Calculated properties

| formula | space group | system | theory | theoretical band gap [eV] | expt. |
|---|---|---|---|---|---|
| AlN$_{3}$Sc$_{2}$ | P$\bar{3}$m1 | +0.8% uniaxial deformation along [0001] | PBEsol0 | 2.09 | - |
| HfN$_{4}$TiZr$_{2}$ | Pmm2 | biaxial ε$_{∥}$ = +1%, (001) plane | SCAN | 0.00 | - |
| zinc-blende aluminium antimonide | - | - | GW (G0W0 from PBE) | 1.65 | band gap = 1.58 eV (indirect) |
| B1 lithium chloride | - | biaxial ε$_{∥}$ = +1%, (001) plane | HSE06@PBE | 7.71 | unstrained LiCl (NaCl structure, Fm-3m): band gap = 9.4 eV |
| GaInS$_{2}$ | P$\bar{6}$m2 | biaxially strained by +4.5% in the (0001) plane, cell otherwise fixed | r²SCAN+rVV10 | 0.82 | - |
| zirconium titanate | Cmmm | biaxial ε$_{∥}$ = -0.8%, (100) plane | HSE06 | 3.65 | unstrained ZrTiO4 (alloy, Pbcn): band gap = 3.65 eV (diffuse reflectance at room temperature) |
| Mg3Si2GeAs6 | P31m | - | HSE06 | 0.00 | - |
| Ga$_{4}$SSe$_{3}$ | P3m1 | - | HSE06@PBE | 1.67 | - |